Calculated properties

AsSSn2 [R-3m] by HISS → density of states within about 0.2 eV of the Fermi level 0.400 states/eV per atom, mean Fermi velocity 7.614 10⁵ m/s
AsCa4OSb [I4mm] by HLE16 → calculated band gap 1.60 eV
AlO4W [Cmmm], -4.5% uniaxial strain along [001] by r2SCAN meta-GGA → volume 9.7 Å³ per atom [experimental value: unstrained AlO4W (C2/m): volume 9.78 Å³/atom (diffraction)]
GeO2 [Pna21] by HSE06 hybrid DFT (remark: doubtful: it includes the strain energy of another functional's geometry) → energy of formation -1.74 eV per atom [experimental value: GeO2 (phase not stated): formation enthalpy -538 kJ/mol (298 K)]
Al2GeO6Zr [P-3m1] by r2SCAN meta-GGA → energy of formation -2.64 eV per atom
Al2MoPt3 [P4/mmm] by PET-OMat-S (machine-learned potential) → shear modulus (Hill average) 79.64 GPa, Young's modulus (Hill average) 211.6 GPa, elastic constant C11 324.2 GPa, elastic constant C12 124.5 GPa, elastic constant C13 164.3 GPa, elastic constant C33 295.6 GPa
GeNaP [R3m] by GGA-PBEsol → lowest optical phonon at the zone centre (negative if imaginary) 104.8 cm⁻¹
AgAl8Ti2 [P4/mmm] by EAM (force field) → lowest optical phonon at the zone centre (negative if imaginary) 73.35 cm⁻¹
KCaBiI6 [P312], -0.8% biaxial strain in the (0001) plane by r2SCAN meta-GGA → strain normal to the (0001) plane 1.048 %
TaNb4N5 [Amm2] by MACE-MPA-0 (machine-learned potential) → bulk modulus 406 GPa
Sc2ZnZr [P4mm] by GGA-PBEsol → lowest optical phonon at the zone centre (negative if imaginary) 111.2 cm⁻¹, resistivity from phonons at 300 K (in the basal plane) 89.31 μΩ cm, resistivity from phonons at 300 K (along c) 116.9 μΩ cm, electron-phonon coupling constant λ 0.623, electrons' mean free path at 300 K 1.702 nm
In3Pd2 [P-3m1], -0.8% biaxial strain in the (0001) plane by PET-OMat-S (machine-learned potential) → energy relative to the unstrained cell 1.118 meV/atom, mean in-plane stress, positive in tension -1.089 GPa
CuPt2 [I4/mmm] by r2SCAN meta-GGA → resistivity times mean free path, ρλ (in the basal plane) 5.272 10⁻¹⁶ Ω m², resistivity times mean free path, ρλ (along c) 7.938 10⁻¹⁶ Ω m²
BeO [P42/mnm], at 10 GPa by r2SCAN meta-GGA → lattice constant a 4.536 Å, lattice constant c 2.655 Å, density 3.041 g/cm³, mean distance to the nearest neighbour 1.591 Å, shortest distance from Be to its first shell of neighbours 1.591 Å, longest distance from Be to its first shell of neighbours 1.649 Å [experimental value: BeO (β, P42/mnm) at ambient pressure: a = 4.75, c = 2.74 Å (high-temperature phase, prepared at 2100 C, X-ray diffraction); BeO (β, tetragonal, P42/mnm) at ambient pressure: density 2.69 g/cm³ (theoretical density, high-temperature phase)]
Co3InMg2 [Cmmm], on the lattice of Mg2Rh3In by r2SCAN meta-GGA → net moment 0.83 μB per atom
Au2SSe3Tl2 [Amm2], -1.2% uniaxial strain along [010] by HISS → volume 27.1 Å³ per atom
B4VZr2 [Immm], on the lattice of Ta2VB4 by SCAN → density of states within about 0.2 eV of the Fermi level 0.353 states/eV per atom
tetragonal IrTi by MS-B86bl → density of states within about 0.2 eV of the Fermi level 0.853 states/eV per atom, mean Fermi velocity 4.483 10⁵ m/s
TiGaSi [Cmcm], +1.6% uniaxial strain along [010] by r2SCAN meta-GGA → lowest optical phonon at the zone centre (negative if imaginary) 104.4 cm⁻¹
AuLaO2S [P21], -3.6% biaxial strain in the (001) plane, other dimensions held by r2SCAN meta-GGA (remark: without LO-TO splitting) → top optical phonon 585 cm⁻¹
Al2GaN6Y3 [P3m1] by SCAN+rVV10 → mean electron mass 0.27 electron masses
Br6Li2RbSb [R-3] by r2SCAN meta-GGA (remark: doubtful) → hole mass (harmonic mean over directions) 2.991 m_e
Hf2V3Pt [R-3m], -0.75% uniaxial strain along [0001] by r²SCAN+D3(BJ) → volume 16.0 Å³ per atom
LiNbRhTl [F-43m] by PET-OMat-S (machine-learned potential) → bulk modulus 129 GPa
Mg3Zn3S5Se [P3m1] by PET-OMAD-S (machine-learned potential) → lowest optical phonon at the zone centre (negative if imaginary) 31.93 cm⁻¹, mean lattice thermal conductivity at 300 K 9.191 W/(m K), lattice thermal conductivity across the c axis at 300 K 10.82 W/(m K), lattice thermal conductivity along the c axis at 300 K 5.938 W/(m K), mean lattice thermal conductivity at 300 K with a single isotope of each element 9.528 W/(m K)
Pb3Si4 [R-3m] by PET-MAD-S 1.6 (machine-learned potential) → energy of formation 0.40 eV per atom
Ge4Ni2Pd [R-3m], +4.5% biaxial strain in the (0001) plane by HSE06 hybrid DFT (remark: without LO-TO splitting) → top optical phonon 271 cm⁻¹
AgCuSe4SiZn [I-4] by r2SCAN meta-GGA → density 5.328 g/cm³, mean distance to the nearest neighbour 2.380 Å, lattice constant a 5.674 Å, lattice constant c 11.25 Å, mean distance from the Si site to its 4 nearest neighbours 2.306 Å
CaGaN [P4/nmm] by PET-OMAD-S (machine-learned potential) → shear modulus (Hill average) 47.57 GPa, Young's modulus (Hill average) 120.0 GPa, elastic constant C11 135.4 GPa, elastic constant C12 57.96 GPa, elastic constant C13 43.11 GPa, elastic constant C33 198.7 GPa
Ti2Pt2TlSb [I-42d] by DD-RSH-CAM → calculated band gap 0.92 eV
FeLi3Nb3Os2Sn3 [Imm2] by mBEEF → volume 14.9 Å³ per atom
LaP2Ru2 [I4/mmm] by DFT-LDA (remark: doubtful: it includes the strain energy of another functional's geometry) → energy of formation -1.06 eV per atom